Simulation summary

PdNi (C2/m)
functional: MEAM (force field)
B_0: 188 GPa

Ta₂O₅(010) surface (Pmmn), film 13.0 angstroms in thickness
functional: DFT-PBE
surface formation energy: 0.7 J/m^2

InAlSb₂ (P3m1), neutral Sb vacancy (next to 1 Al and 3 In), 36-atom supercell, referenced to the pure elements
functional: optB88-vdW
remark: doubtful: it includes the strain energy of another functional's geometry
formation energy: 1.4 eV

SnHf₂TiO₈ (P3m1)
functional: MS2
conduction-band effective mass: 1.11 m_e

LiSn(110) surface (P2/m), film 10.8 angstroms in thickness
functional: DFT-PBE
surface formation energy: 0.4 J/m^2

bcc Fe (Im-3m), (110) surface, 7.9 Å film
functional: SevenNet-0 (machine-learned potential)
surface formation energy: 1.2 J/m^2
expt.: Fe (Im-3m): mean surface energy = 2 J/m²

ferroelectric LiTaO₃
functional: DFT-PBE
cell parameter a: 5.191 Å
unit-cell parameter c: 13.91 Å
expt.: a = 5.154, c = 13.784 Å (298 K, melt Ta/Li ratio 1.000)

Pb₂SSe (R-3m)
functional: DFT-PBE
cell parameter a: 4.327 Å
unit-cell parameter c: 21.24 Å

PdNiSi2 (Pmc21), (010) surface, 5.9 Å film
functional: DFT-r2SCAN
vacuum work function: 4.3 eV

In₂SbAs (P-4m2)
functional: r²SCAN+D4
highest phonon frequency at q = 0 for the cell used in the calculation: 199.2 cm^-1
mixing enthalpy with respect to F-43m InSb and F-43m InAs: 24.69 meV atom⁻¹

pyrochlore La₂Ti₂O₇, Nb at the Ti position, 1-in-8 replacement
functional: DFT-PBEsol
cell parameter a: 10.41 Å
mean distance between the dopant and its 6 nearest neighbours: 1.999 Å
change in average atomic volume: 1.027 %

TiMoN (Imma)
functional: DFT-PBEsol
remark: without LO-TO splitting
highest Γ-point phonon frequency: 639 cm^-1

MoSeTe, ultrathin sheet
functional: DFT (LDA)
conduction-band effective mass: 0.60 m_e

TaS₂ (R-3m), ultrathin sheet, 2-layer
functional: RPBE
vacuum work function: 5.0 eV
expt.: TaS2 (P63/mmc): work function = 5.6 eV

Al₂B₄P₅N (C222)
functional: DFT-PBEsol
average volume per atom: 13 A^3/atom

orthorhombic PtGe(001) surface, film 6.2 angstroms in thickness
functional: DFT-PBE
vacuum work function: 4.6 eV

Ge2SiN4 (Cc), neutral Si-on-Ge antisite (site 2 of 2), 28-atom cell, from the pure elements
functional: DFT-PBE
remark: doubtful: it includes the strain energy of another functional's geometry
formation energy: -2.5 eV

clinoenstatite-type MgGeO₃(001) surface, film 7.6 angstroms in thickness
functional: DFT-PBE
ionization potential (IP): 6.6 eV

ThCl₄(110) surface (I4₁/amd), film 17.9 angstroms in thickness
functional: r²SCAN+rVV10
computed minimum direct band gap: 4.090 eV

In₄GaSb₅ (Imm2)
functional: MACE-MPA-0 (machine-learned potential)
average volume per atom: 35 A^3/atom

AlW2 (Fmmm), (001) surface, 6.5 Å film
functional: DFT-PBEsol
surface formation energy: 3.9 J/m^2

B2 RuAl (Pm-3m), Ge substituting for Al, 1 in 16
functional: revTPSS
remark: doubtful: it includes the strain energy of another functional's geometry
substitutional energy: 0.1 eV

InGaAlP₃ (P3m1), neutral Ga vacancy (site 1 of 2), 36-atom supercell, referenced to the pure elements
functional: PBE+D3
remark: doubtful: it includes the strain energy of another functional's geometry
formation energy: 4.4 eV

Sb2SeTe2, sheet
functional: DFT-HSE06
computed band-gap energy: 1.1 eV

TiSnSSe₃ (Pm), ultrathin sheet, 1-layer
functional: r²SCAN+rVV10
remark: doubtful
vacuum work function: 6.0 eV

HfSiC₂ (R3m)
functional: HSE06@PBE
computed band-gap energy: 2.1 eV

SnSb₂S₂Te₂ (R3m), ultrathin sheet, 2-layer
functional: rev-vdW-DF2
remark: doubtful
conduction band minimum below the vacuum level: 4.3 eV

PdPtSbBi(11-20) surface (P3m1), film 4.2 angstroms in thickness
functional: DFT-PBEsol
computed band-gap energy: 0.0 eV

CuBiOTe (P4/nmm), P at the Te position, 1-in-8 replacement
functional: DFT-PBE
average DOS within approximately ±0.4 eV of the Fermi level: 0.180 states/eV per atom

GaAl₂As₃(100) surface (I-4m2), film 4.0 angstroms in thickness
functional: PBE+D3(BJ)
computed band-gap energy: 1.8 eV

Zr₂SnPtS₈ (C2/m), ultrathin sheet, 2-layer
functional: r²SCAN+D3(BJ)
conduction band minimum below the vacuum level: 5.4 eV

MgCd₂Zn₃O₆ (P31m)
functional: AM05
computed band-gap energy: 0.7 eV